{"formula": "Ga2BAs3 (11-20)", "sg": "P3m1", "case": "slab thickness = 7.7 Å", "xc": "DFT-PBE", "E_vac − E_VBM [eV]": 4.98}
{"formula": "MoW2C3", "sg": "R32", "xc": "optB86b-vdW", "formation enthalpy [eV atom⁻¹]": -0.24}
{"formula": "Pt2GeSi (010)", "sg": "P2_1/m", "case": "slab thickness = 7.3 Å", "xc": "DFT-PBEsol", "density of electronic states g(E) within roughly 0.2 eV on either side of the Fermi level [states/eV per atom]": 0.394}
{"formula": "wurtzite BP (10-10)", "case": "slab thickness = 13.8 Å", "xc": "PBE+D3(BJ)", "calculated band-gap energy [eV]": 0.46, "experimental value": "bulk BP (zinc blende, F-43m): band gap 2.0 eV"}
{"formula": "cerussite (PbCO3)", "sg": "Pnma", "xc": "DFT-PBEsol", "calculated band-gap energy [eV]": 3.20, "experimental value": "band gap 4.4 eV"}
{"formula": "orthorhombic tridymite (SiO2)", "sg": "C222_1", "xc": "DFT-PBE", "mean atomic volume [Å³/atom]": 15.7, "experimental value": "volume 15.08 Å³/atom (diffraction)"}
{"formula": "β-Si3N4", "sg": "P6_3/m", "case": "neutral Si vacancy (V_Si), supercell of 28 atoms", "xc": "DFT-PBEsol", "remark": "doubtful: the moment doesn't fit the electron count, so bands are partly filled on this k-mesh", "calculated widest DOS gap near the Fermi level E_F [eV]": 3.436, "calculated ε(lowest unoccupied) − ε(highest occupied) [eV]": 0.000, "experimental value": "undoped Si3N4 (amorphous): band gap 5.0 eV (298 K)"}
{"formula": "BaFe2S3 (110)", "sg": "Cmcm", "case": "slab thickness = 13.6 Å", "xc": "DFT-PBE", "remark": "doubtful", "work function φ [eV]": 3.38}
{"formula": "PbO", "sg": "Pmn2_1", "case": "freestanding sheet, 1-layer slab", "xc": "MACE-MPA-0+D3(BJ) (machine-learned potential)", "formation enthalpy [eV atom⁻¹]": -1.15}
{"formula": "SrPb2F6", "sg": "P-3m1", "xc": "DFT-PBEsol", "direction-averaged optical dielectric constant": 3.025, "zero-frequency electronic refractive index (directional average)": 1.739, "Δn (n_e − n_o)": -0.020}
{"formula": "VTiCN", "sg": "R3m", "case": "(11-20) surface, 5.9 Å film", "xc": "DFT-PBE", "density of electronic states g(E) within roughly 0.2 eV on either side of the Fermi level [states/eV per atom]": 0.604}
{"formula": "Ni2GeSi (010)", "sg": "Pmc2_1", "case": "slab thickness = 16.9 Å", "xc": "PET-OMat-S (machine-learned potential)", "surface energy σ [J m⁻²]": 1.80}
{"formula": "HfTa3Se3O5", "sg": "Pmm2", "xc": "DFT-PBEsol", "avg. distance from Se to its 3 NNs [Å]": 2.581}
{"formula": "Mg4SnPbO8", "sg": "F-43m", "xc": "DFT (LDA)", "G_VRH [GPa]": 72.69, "aggregate Young's modulus Y (VRH) [GPa]": 188.0, "frequency of the highest optical mode at Γ in the computed cell [cm⁻¹]": 680.6, "enthalpy of mixing ΔH_mix from the Fd-3m end members Mg2PbO4 and Mg2SnO4 [meV atom⁻¹]": 2.473, "Poisson's ratio (Hill)": 0.293, "longitudinal wave velocity of the polycrystalline aggregate [km s⁻¹]": 6.536}
{"formula": "Sn2SiGe3", "sg": "P3m1", "case": "(11-20) surface, 6.3 Å film, hydrogen-capped", "xc": "PBE+D3", "calculated band-gap energy [eV]": 1.22}
{"formula": "InAu2Bi (11-20)", "sg": "P-6m2", "case": "slab thickness = 4.4 Å", "xc": "DFT-r2SCAN", "remark": "doubtful: it includes the strain energy of another functional's geometry", "surface energy σ [J m⁻²]": 0.57}